{"compound": "LiBiO₃", "space_group": "R3̄", "method": "HSE06@PBE", "calculated smallest valence-to-conduction band gap at the same k-point [eV]": 2.579, "experiment": "LiBiO3 (Pccn): band gap = 1.63 eV"}
{"compound": "K₂Te", "space_group": "Fm3̄m", "system": "under an applied pressure of 1 GPa", "method": "GW (G0W0@LDA)", "calculated smallest valence-to-conduction band gap at the same k-point [eV]": 3.770}
{"compound": "Mo₃Cr₃Ga₂", "space_group": "R32", "method": "DFT-PBE", "mean density of states in a window of roughly ±0.2 eV centred on EF [states/eV per atom]": 0.629}
{"compound": "Al₄TeSeS₂", "space_group": "P3m1", "system": "under an applied pressure of 1.5 GPa", "method": "LAK", "hole conductivity effective mass (directional harmonic mean) [m0]": 0.306}
{"compound": "WNbCo₆", "space_group": "P4/mmm", "system": "+3.6% biaxial strain in (001), no Poisson relaxation", "method": "DFT (LDA)", "mean density of states in a window of roughly ±0.2 eV centred on EF [states/eV per atom]": 1.122}
{"compound": "IrCoNiSi₆", "space_group": "I4mm", "system": "+1.5% (001) biaxial strain", "method": "DFT-PBE", "volume per atom [Å^3/atom]": 14.1}
{"compound": "quartz (SiO₂)", "space_group": "P3₂21", "system": "+1.6% (0001) biaxial strain", "method": "PBE+D3(BJ)", "calculated band gap [eV]": 5.61, "experiment": "unstrained SiO2 (quartz, P3121): band gap = 9.0 eV (approximate)"}
{"compound": "FePt2Ni", "space_group": "P4/mmm", "system": "+1.5% shear strain between [100] and [001]", "method": "PET-OMat-S (machine-learned potential)", "energy relative to the unstrained structure [meV per atom]": 1.134, "shear component of the stress tensor [GPa]": 1.766}
{"compound": "LaFeSi", "space_group": "P4/nmm", "method": "DFT-r2SCAN", "mean density of states in a window of roughly ±0.2 eV centred on EF [states/eV per atom]": 0.907}
{"compound": "AuBe5-type ZrNi₅", "method": "PET-OMat-S (machine-learned potential)", "formation energy per atom [eV per atom]": -0.33, "experiment": "formation enthalpy = -209.9 kJ/mol (powder, calorimetry)"}
{"compound": "ScSnSe₂I", "space_group": "I4̄m2", "system": "under uniaxial strain of +3% in the [001] direction, other dimensions fixed", "method": "DFT-PBE", "remark": "doubtful", "mean electronic dielectric constant ε∞": 11.03, "directionally averaged long-wavelength refractive index": 3.322}
{"compound": "ScAlO3", "space_group": "R32", "method": "DFT (LDA)", "remark": "doubtful: it includes the strain energy of another functional's geometry", "formation energy per atom [eV per atom]": -3.57}
{"compound": "InAg₃O₂", "space_group": "R3̄m", "method": "PBE+D3(BJ)", "calculated band gap [eV]": 0.00}
{"compound": "MgCd₇O₈", "space_group": "R3m", "method": "PBEsol+D3", "formation energy per atom [eV per atom]": -1.35}
{"compound": "GeSi₄", "space_group": "R3m", "system": "+3% strain applied along the [112̄0] axis", "method": "Tersoff (force field)", "volume per atom [Å^3/atom]": 20.8}
{"compound": "KScHf₂O₆", "space_group": "Amm2", "method": "HSEsol", "calculated band gap [eV]": 5.09}